Simulation summary

Hf$_{3}$SnO$_{8}$ in No. 215 by MS2 → m$_{e}$* 0.66 m_0
Sr$_{2}$Ni$_{7}$Cd$_{3}$O$_{14}$ in No. 12 by PBE+U → magnetization M 0.0 Bohr magnetons per atom
wurtzite AlSb, +3% shear strain between [1-100] and [0001] by B3LYP → calculated E$_{g}$ 2.2 eV [experiment: unstrained AlSb (cubic, F-43m): band gap 1.62 eV (298 K)]
CsRbVF5 in Cmcm by PBE+U → lattice constant a 6.382 Å, lattice constant b 15.04 Å, c 6.788 Å
CdBiS$_{2}$Br in No. 12 by DFT (r2SCAN) → lattice constant a 13.08 Å, lattice constant b 4.031 Å, c 9.655 Å, density 6.077 g/cm3, average nearest-neighbor distance 2.650 Å, ∠(a, c) of the conventional cell 91.54 deg [experiment: a = 12.977 Å (293.15 K, X-ray diffraction, on the paper's own axes)]
TiNbGe$_{4}$ in No. 22 by DFT (PBEsol) → ΔH$_{f}$ -0.5 eV/atom
NbWS$_{2}$Se$_{2}$ in No. 187, +2% biaxial strain in the (0001) plane by PBE+D3(BJ) → ε$_{⊥}$ (normal to the (0001) plane) -0.691 %
AgBiS$_{2}$ in No. 166, started as P-3m1 by HSE06@PBE → calculated E$_{g}$ 1.1 eV [experiment: AgBiS2 (alloy, Fm-3m): band gap 0.79 eV (photothermal deflection spectroscopy)]
ordered Ge$_{0.5}$Si$_{0.5}$O$_{2}$ in No. 1, P1 order with 50% unlike pairs by optB86b-vdW (remark: doubtful: it includes the strain energy of another functional's geometry) → ΔH$_{f}$ -2.3 eV/atom
InAlO$_{3}$ in No. 140 by vdW-DF-cx (remark: doubtful) → directional harmonic mean hole mass ⟨1/m$_{h}$*⟩⁻¹ 2.387 m_0
ordered Na$_{0.5}$Li$_{0.5}$YS$_{2}$ in No. 2, P-1 order by DFT (PBEsol) (remark: doubtful: it relaxed to a cell whose proportions differ from the given one's by over 8%) → ΔH$_{f}$ -1.9 eV/atom
Al$_{5}$N$_{2}$P$_{2}$As in No. 8 by MACE-MPA-0 (machine-learned potential) → volume per atom 16 Å^3/atom
TaNb2N3 in R32 by DFT (PBE) → calculated E$_{g}$ 0.0 eV
ordered MoSe$_{0.25}$Te$_{1.75}$ in No. 156 by rVV10 (remark: doubtful: it includes the strain energy of another functional's geometry) → ΔH$_{f}$ -0.2 eV/atom
B$_{2}$NP in No. 115 by DFT (PBEsol) → elastic stiffness c13 114.9 GPa, elastic stiffness c33 497.3 GPa, elastic stiffness c44 248.1 GPa
β-Sn in No. 141 by DFT (PBE) → lattice constant a 5.932 Å, c 3.227 Å, density 6.944 g/cm3, average nearest-neighbor distance 3.074 Å, shortest interatomic distance involving Sn 3.074 Å [experiment: a = 5.831, c = 3.182 Å (white tin, tetragonal), density 7290 kg/m³ (β (white), 293 K)]